First-principles data

With r2SCAN, we obtain for As substituting for S (next to 1 Cu and 3 Sc) in YSc4CuS8 in R3m (1 in 16) a calculated largest eigenvalue gap in the neighborhood of the Fermi level of 0.884 eV and a calculated gap between the highest occupied and lowest unoccupied levels of 0.000 eV.
Calculations on strontium ruthenium osmium oxide (SrRuOsO₆) in P312 with r2SCANh (remark: doubtful: a missing or small moment may come from starting with too little spin, or none) yield a calculated largest eigenvalue gap in the neighborhood of the Fermi level of 0.487 eV, a calculated gap between the highest occupied and lowest unoccupied levels of 0.487 eV and a highest spin magnetic moment among all atomic sites of 0.006 μ_B.
Calculations on Hg substituting for In (Hg_In) in indium bismuth telluride (InBiTe₂) in R3m (1 in 7) with HSE06 yield a calculated largest eigenvalue gap in the neighborhood of the Fermi level of 0.255 eV and a calculated gap between the highest occupied and lowest unoccupied levels of 0.000 eV.
With HSE06, we obtain for Co substituting for Si in Cu2CdSiS4 in Pmn21 (1 in 4) a calculated largest eigenvalue gap in the neighborhood of the Fermi level of 1.841 eV, a calculated gap between the highest occupied and lowest unoccupied levels of 0.000 eV, a total magnetic moment per cell of 1 μ_B and a highest spin magnetic moment among all atomic sites of 2.221 μ_B. When undoped Cu2CdSiS4 (wurtz-stannite, Pmn21) is measured, the band gap is 2.45 eV (300 K, indirect).
Calculations on iron aluminum silicide (Fe₃Al₂Si₃) in P1̄ with MGGAC yield a calculated largest eigenvalue gap in the neighborhood of the Fermi level of 0.593 eV and a calculated gap between the highest occupied and lowest unoccupied levels of 0.593 eV. As measured, it has a band gap of 0.18 eV (polycrystal, Arrhenius plot of resistivity).
Calculations on Li substituting for Cu in Cu2GaAlTe4 in I-42m (1 in 8) with HSE06 yield a calculated largest eigenvalue gap in the neighborhood of the Fermi level of 1.112 eV and a calculated gap between the highest occupied and lowest unoccupied levels of 1.112 eV. Measurements on Cu2GaAlTe4 (alloy, I-42d) find a band gap of 1.45 eV (nanostructure).
With MVS, we obtain for a neutral N vacancy (site 1 of 2) in Ga5AlN2P4 in Cm (36-atom cell) a calculated largest eigenvalue gap in the neighborhood of the Fermi level of 0.592 eV and a calculated gap between the highest occupied and lowest unoccupied levels of 0.000 eV.
Calculations on Mg2Cd4S3Se3 in P2/m with mBEEF yield a calculated largest eigenvalue gap in the neighborhood of the Fermi level of 0.473 eV and a calculated gap between the highest occupied and lowest unoccupied levels of 0.473 eV.